First-principles data

spinel cobalt orthotitanate [Fd-3m, cubic], at a pressure of 10 GPa | DFT (PBEsol) | net moment: 0.86 μB/atom
quaternary Heusler RuFeCoSi | WC | net moment: 1.13 μB/atom; vs lab value: saturation moment per atom 1.2 μB (5 K, isothermal magnetisation)
V<sub>2</sub>Se<sub>2</sub>O<sub>11</sub> [C2/c, monoclinic] | DFT (r2SCAN) | net moment: 0.00 μB/atom
PFeNi<sub>2</sub>O<sub>6</sub> [R3, rhombohedral] | DFT (PBE) | net moment: 0.50 μB/atom
Ti<sub>2</sub>Cl<sub>3</sub>Br<sub>3</sub>, two-dimensional structure | PW91 | net moment: 0.25 μB/atom
FeGeSi [Ima2, orthorhombic], AFM, alternating (001) planes | DFT (PBE) | net moment: 0.00 μB/atom
ThCr2Si2-type Co<sub>2</sub>TlS<sub>2</sub> [I4/mmm, tetragonal] | DFT (PBEsol) | net moment: 0.37 μB/atom; vs lab value: net moment 0.328 μB/atom (from the saturation magnetisation)
Sr<sub>2</sub>VTeO<sub>6</sub> [R-3m, rhombohedral] | DFT (r2SCAN) | net moment: 0.00 μB/atom
Co (cobalt) [Fm-3m, cubic] | DFT (PBE) | net moment: 1.63 μB/atom; vs lab value: saturation moment per atom 1.7 μB (fcc, approximate value)
YCo5 [P6/mmm] | DFT (r2SCAN) | net moment: 1.29 μB/atom; vs lab value: saturation moment per atom 1.39 μB (CaCu5 type, 4.2 K)
Cs<sub>3</sub>LuV<sub>2</sub>O<sub>8</sub> [P-3m1, trigonal] | DFT (r2SCAN) | net moment: 0.00 μB/atom
fluorite PrO2 [Fm-3m] | HSE03 | net moment: 0.33 μB/atom
SbVO<sub>4</sub> [Cmmm, orthorhombic] | DFT (r2SCAN) | net moment: 0.32 μB/atom
MnZn<sub>6</sub> [Cmmm, orthorhombic] | AM05 | net moment: 0.38 μB/atom
NdTaO4 [P2/c], +2% biaxial strain in the (010) plane | DFT (PBEsol) | net moment: 0.50 μB/atom
CoTiAl2 [R3m], on the lattice of CoCuAl2 | DFT (PBEsol) | net moment: 0.02 μB/atom